Computed values

| Compound | Symmetry | System | experiment | Method | Remark | Result |
|---|---|---|---|---|---|---|
| rock-salt TiN | Fm-3m | (001) surface, 6.4 Å film | - | PET-OMAD-S (machine-learned potential) | - | surface energy 1.36 J/m² |
| W3MoS8 | Pmm2 | P substituting for S (site 1 of 4), 1 in 16 | - | PBE+rVV10L | doubtful: it includes the strain energy of another functional's geometry | substitution energy 1.79 eV |
| AlS | - | point defect Ge_Al in a sheet, site fraction 1/18 | - | r2SCAN | - | lattice constant a 3.560 Å; height between the outermost atoms 4.753 Å; mean distance from the doped site to its 4 nearest neighbours 2.383 Å; change in area per atom -0.987 % |
| InGaN2 | R3m | Sn substituting for Ga, 1 in 7 | - | r2SCAN | - | substitution energy 1.65 eV |
| KAgO2 | P21/c | - | - | MACE-MPA-0 (machine-learned potential) | - | volume 16.4 Å³ per atom |
| Na3Ba3BiP2 | P-6, no. 174 | - | - | PBE+D3(BJ) | - | mean electron effective mass 0.22 electron masses |
| tetragonal SrTiO3 | - | - | Debye temperature = 515 K (single crystal, calorimetric, relaxation calorimetry); SrTiO3 (Pm-3m): Poisson's ratio = 0.23; SrTiO3 (perovskite, Pm-3m): longitudinal speed of sound = 8.03 km/s (isotropic aggregate value), transverse speed of sound = 4.77 km/s (isotropic aggregate) | PBEsol | - | elastic constant C44 47.23 GPa; Poisson's ratio (Hill average) 0.310; longitudinal speed of sound in a polycrystal 7.463 km/s; transverse speed of sound in a polycrystal 3.918 km/s; elastic Debye temperature 573.0 K |
| Ti3Pb (0001) | P6_3/mmc, no. 194 | 4.7 Å thick film | - | LDA | - | density of states within about 0.2 eV of the Fermi level 1.979 states/eV per atom |